Computed values

Task: estimate the MACE-MPA-0 (machine-learned potential) result for Ti2V2N3 (C2/m).
Answer: E_f -1.34 eV atom⁻¹

Q: What does RPA@r2SCAN give for tetragonal NiSi (P4/nmm)?
A: The E_f is -0.33 eV atom⁻¹.
In experiments on NiSi (Pnma), the formation enthalpy is -86.3 kJ/mol.